DFT results

| crystal | symmetry | case | functional | remark | result | experiment |
|---|---|---|---|---|---|---|
| PdAuCu3 | C2/c | (001) surface, 8.7 Å film | EAM (force field) | - | surface energy 1.40 J/m² | - |
| La3Ti2N6 | No. 139 | (101) facet, film thickness 11.6 Å | OFR2 | - | work function 4.00 eV | - |
| MgGa12 | No. 204 | (001) facet, film thickness 7.7 Å | PBEsol | - | surface energy 0.59 J/m² | - |
| Rb2LiMnH6 | No. 164 | - | r2SCAN | - | elastic constant C44 5.82 GPa; largest spin moment on one atom 1.702 μB; Poisson's ratio (Hill average) 0.243; longitudinal speed of sound in a polycrystal 3.504 km/s; transverse speed of sound in a polycrystal 2.042 km/s; elastic Debye temperature 275.3 K | - |
| W3Mo2Ni | No. 38 | (010) facet, film thickness 9.7 Å | r2SCAN | - | work function 4.17 eV | - |
| Zr6RhAl2 | No. 189 | - | LDA | - | density of states within about 0.4 eV of the Fermi level 1.052 states/eV per atom | - |
| Ag8In | I4/mmm | (100) surface, 4.3 Å film | HSE06 | doubtful | work function 4.07 eV | - |
| MgPdF6 | No. 148 | Be substitutional on Mg, 1 in every 4 substituted | r2SCAN | - | lattice constant a 4.941 Å; lattice constant c 13.48 Å; mean distance from the doped site to its 6 nearest neighbours 2.000 Å; change in volume per atom -1.030 % | - |
| ordered Ta0.375Nb0.625P | No. 1 | Ge substitutional on P (site 1 of 5), 1 in every 16 substituted | vdW-DF3-opt1 | doubtful: it includes the strain energy of another functional's geometry | substitution energy 1.79 eV | - |
| Tl2ReCl6 | No. 225 | - | DD-RSH-CAM | not the ground state | calculated widest gap near the Fermi level 4.026 eV; calculated gap between filled and empty levels 4.026 eV; largest spin moment on one atom 2.720 μB | - |
| CsCl-type RhIn | Pm-3m | Ta substituting for Rh, 12.5% Ta | HSE06 | - | density of states within about 0.4 eV of the Fermi level 0.436 states/eV per atom | - |
| VMoO5 | No. 85 | Na substitutional on Mo, 1 in every 4 substituted | PBEsol | - | spin polarisation near the Fermi level -26.29 %; largest spin moment on one atom 0.108 μB | - |
| HfTiNi8 | P4/m | - | WC | - | density of states within about 0.4 eV of the Fermi level 1.196 states/eV per atom | - |
| RbSc5Te8 | No. 12 | - | r2SCAN | - | mean distance from Te to its 3 nearest neighbours 2.923 Å | - |
| Mo5Ag | No. 10 | - | r2SCAN | - | formation energy 0.25 eV per atom | - |
| VNiGe | P21/m | (010) surface, 6.1 Å film | r2SCAN | - | work function 4.70 eV | - |
| NbVC | C2/m | (010) surface, 4.5 Å film | PBEsol | - | density of states within about 0.2 eV of the Fermi level 0.766 states/eV per atom | - |
| HfSbTe | No. 71 | (100) facet, film thickness 7.7 Å | r2SCAN | - | surface energy 1.10 J/m² | - |
| Ca3Ni2Ga3 | P21/m | Hf substituting for Ca (9-fold site), 1 in 12 | PBEsol | - | density of states within about 0.4 eV of the Fermi level 0.654 states/eV per atom | - |
| Pb4SnTe5 | No. 139 | (100) facet, film thickness 9.1 Å | HSE06 | - | electron affinity 3.69 eV | - |
| USeTe | No. 62 | (110) facet, film thickness 3.7 Å | PBEsol+SOC | - | electron affinity 4.64 eV | - |
| A15 Nb3Ge | Pm-3n | Ni substituting for Ge, 1 in 8 | PBEsol | - | substitution energy 1.33 eV | - |
| Ti3SiO | No. 63 | - | PBEsol | - | lowest optical phonon at the zone centre (negative if imaginary) 171.2 cm⁻¹ | - |
| SrCaPtAl | R3m | (11-20) surface, 10.8 Å film | r2SCAN | - | density of states within about 0.2 eV of the Fermi level 0.773 states/eV per atom | - |
| 4H-SnS2 | No. 186 | Hf substitutional on Sn, 1 in every 8 substituted | HSE06 | - | calculated widest gap near the Fermi level 1.598 eV; calculated gap between filled and empty levels 1.598 eV | undoped SnS2 (4-layer polytype, P63mc): band gap 2.22 eV (optical absorption) |
| Zr2MoSi6 | No. 21 | neutral Mo-on-Si antisite (next to 1 Mo, 5 Si and 4 Zr), supercell size: 36 atoms | r2SCAN | - | mean outward shift of the defect site's first shell of neighbours 0.011 Å; largest shift of a host atom 0.125 Å | - |
| MgPbSnSe3 | No. 156 | (11-20) facet, film thickness 6.2 Å | WC | - | electron affinity 4.14 eV | - |
| Sr2Ni2As2N | No. 12 | Ge substitutional on As, 1 in every 8 substituted | r2SCAN | - | density of states within about 0.4 eV of the Fermi level 0.566 states/eV per atom | - |
| Ba3Au2Ge4 | C2/m | - | PBEsol | - | density of states within about 0.4 eV of the Fermi level 0.520 states/eV per atom | - |
| Mg5TiIr6 | Immm | (001) surface, 6.5 Å film | HISS | - | work function 4.34 eV | - |
| LaNi2Si2 | P4/nmm | neutral Si-on-Ni antisite (4-fold site), 30-atom cell, from the pure elements | r²SCAN+rVV10 | - | formation energy 0.08 eV | - |
| Mn2GeS4 | No. 141 | Br substitutional on S, 1 in every 16 substituted | PBEsol | - | density of states within about 0.4 eV of the Fermi level 0.608 states/eV per atom; spin polarisation near the Fermi level -9.28 %; net spin moment of the cell 28.29 μB; largest spin moment on one atom 3.511 μB | - |